Computed values

MoVTe4 [P-6m2], on the lattice of WMoTe4 by PBE (remark: doubtful) → near-Fermi-level density of states (DOS, window half-width ≈ 0.2 eV) 0.175 states/eV per atom, spin polarization around the Fermi energy -28.23 %
Au3Co3Ru2 [P4mm] by RPBE (remark: doubtful: it includes the strain energy of another functional's geometry) → ΔEf 0.34 eV atom⁻¹
Ni3Pt3FeCo [P-4m2] by PET-OMat-S (machine-learned potential) → stiffness matrix element C44 108.8 GPa, Poisson's ratio (Voigt–Reuss–Hill average) 0.291, aggregate compressional wave velocity VP 4.546 km s⁻¹, vt (polycrystal) 2.467 km s⁻¹, ΘD (elastic) 349.3 K
RuTa2N3 [P3] by PBEsol → atomic volume 11.1 Å³ per atom
CrInO3 [Pna21], +2.4% biaxial strain in the (100) plane, other dimensions held by PBE → hole conductivity effective mass (directional harmonic mean) 2.606 m₀, maximum spin magnetic moment on a single atom 2.840 μ_B, elastic strain energy 13.94 meV atom⁻¹, mean in-plane stress σ∥ (positive = tensile) 8.639 GPa [experimental value: CrInO3 (Pnma): ordered moment = 2.5 μB (for Cr, at 1.5 K, by neutron diffraction, on a polycrystal)]
rubidium nickel trichloride [P63/mmc], +2% uniaxial strain along [0001], other dimensions held by r2SCAN → net magnetization 0.40 μ_B/atom
hcp scandium [P63/mmc], +2.25% biaxial strain in the (10-10) plane by r2SCAN → lowest q = 0 optical phonon frequency ν_opt (minus sign if imaginary) 119.6 cm⁻¹
GST225 [Cm], +3% uniaxial strain along [001] by PET-MAD-S 1.6 (machine-learned potential) → elastic strain energy 4.188 meV atom⁻¹, stress along the uniaxial loading direction (positive for tension) 1.358 GPa
BaAgBi [P63/mmc] by PBEsol → stiffness matrix element C44 23.41 GPa, Poisson's ratio (Voigt–Reuss–Hill average) 0.241, aggregate compressional wave velocity VP 3.038 km s⁻¹, vt (polycrystal) 1.775 km s⁻¹, ΘD (elastic) 184.7 K [experimental value: Debye temperature = 173 K (single crystal, calorimetric, low-temperature Cp/T fit with T^3 and T^5 terms)]
FeCuC2O6 [R-3], -1.5% biaxial strain in the (0001) plane by CHGNet 0.3.0 (machine-learned potential) → atomic volume 9.8 Å³ per atom
ordered WSe1.75Te0.25 [P3m1], +2% biaxial strain in the (0001) plane by PET-OMAD-S+D3(BJ) (machine-learned potential) → elastic strain energy 11.06 meV atom⁻¹, mean in-plane stress σ∥ (positive = tensile) 4.502 GPa
YSc2In2N5 [R-3m], +1.6% biaxial strain in the (0001) plane by PBEsol → length of lattice vector a 3.332 angstrom, lattice parameter c 39.44 angstrom, density 6.284 g/cm³, avg. NN distance rNN 2.311 angstrom, minimum distance from Y to its nearest neighbors 2.389 angstrom, longest Y–X distance (X = first-shell neighbor) 2.389 angstrom
NbTaSb2O10 [Pm] by PET-MAD-S 1.6 (machine-learned potential) → lowest q = 0 optical phonon frequency ν_opt (minus sign if imaginary) -29.85 cm⁻¹
TiMg4SiO8 [F-43m] by PBEsol → bulk elastic modulus 167 GPa
ordered Ga0.75Al0.25As [Pm], +1.5% shear strain between [001] and [100] by PBE → hole conductivity effective mass (directional harmonic mean) 0.095 m₀, elastic strain energy 0.534 meV atom⁻¹, stress in shear 0.478 GPa
HfZrTaNb2N5 [Imm2], +3.6% shear strain between [001] and [100] by vdW-DF-C09 → near-Fermi-level density of states (DOS, window half-width ≈ 0.2 eV) 0.368 states/eV per atom